When zincblende SiGe is calculated with SevenNet-l3i5 (machine-learned potential), the atomic volume is 22 A^3/atom.

When orthorhombic TaW2 in Fmmm is calculated with PET-OMat-S (machine-learned potential), the atomic volume is 17 A^3/atom.

When a neutral native barium interstitial in tetragonal barium orthotitanate (Ba2TiO4) in I4/mmm (35 atoms/cell) is calculated with PBEsol, the largest host-atom relaxation distance is 0.535 angstrom.

We ran PBE+D3(BJ) on a two-dimensional crystal of orthorhombic Ti2N2ClBr in Pmm2 (2 layers thick) (remark: doubtful: the gap is so narrow that the bands may be inverted) and found that its m_e* is 0.22 mₑ.

We ran HSE06 on monoclinic calcium orthogermanate (Ca2GeO4) in P21/c and found that its calculated width of the largest electronic gap close to E_F is 5.777 eV and its calculated energy gap between occupied and unoccupied states is 5.777 eV.

We ran PBEsol on a sodium dopant on a magnesium site (site 3 of 5) in orthorhombic Mg5ZnO6 in Amm2 (1/20 substitution) and found that its a is 4.214 angstrom, its lattice parameter b is 3.507 angstrom, its cell parameter along the c axis is 18.19 angstrom, its average distance from the dopant site to its 5 nearest neighbors is 2.210 angstrom and its relative change in volume per atom is 0.751 %.

We ran LAK on Ge2SnSiO8 in P1 (remark: doubtful) and found that its m_h* (harmonic average over directions) is 6.668 mₑ.

When a zirconium dopant on a lutetium site in rhombohedral YLuSe2F2 in R-3m (1/4 substitution) is calculated with PBEsol (remark: doubtful), the total spin moment m_s of the cell is 0.778 μ_B and the largest single-site spin moment (m_max) is 0.364 μ_B.

When a two-dimensional crystal of hexagonal niobium disulphide (NbS2) in P63/mmc (4 layers thick) is calculated with WC, the calculated band-gap energy is 0.0 eV. Measurements on bulk NbS2 (P63/mmc) find a band gap of 0 eV (a metal, no gap).

We ran vdW-DF-cx on a neutral missing oxygen atom (next to 2 Cu) in orthorhombic Ba2CuO3 in Immm (30 atoms/cell) and found that its density of states within about 0.4 eV of the Fermi energy is 0.137 states/eV per atom.

When the cubic GaHg(001) surface in P213 (d_slab = 11.4 Å) is calculated with LDA (remark: doubtful: it includes the strain energy of another functional's geometry), the surface energy per unit area is 0.2 J m⁻².

When trigonal Fe2VN3 in P3m1 is calculated with LDA, the density of states within about 0.4 eV of the Fermi energy is 0.735 states/eV per atom, the spin polarization P close to the Fermi level is 7.10 % and the largest single-site spin moment (m_max) is 0.349 μ_B.

We ran rev-vdW-DF2 on monoclinic MoReS3Se in Pm and found that its density of states within about 0.2 eV of the Fermi energy is 0.520 states/eV per atom.

When the (11-20) surface of Na3Cl2Br in P-6m2 (6.0 Å film) is calculated with HSE06, the electron affinity is 1.9 eV.

When the rhombohedral CuGaSTe(11-20) surface in R3m (d_slab = 4.0 Å) is calculated with HSE06, the ionisation energy is 5.9 eV.

When the wurtzite gallium antimonide(10-10) surface in P63mc (d_slab = 14.9 Å) is calculated with PBEsol, the ionisation energy is 4.4 eV. As measured, GaSb (F-43m) has an ionisation energy of 4.8 eV (photoemission threshold).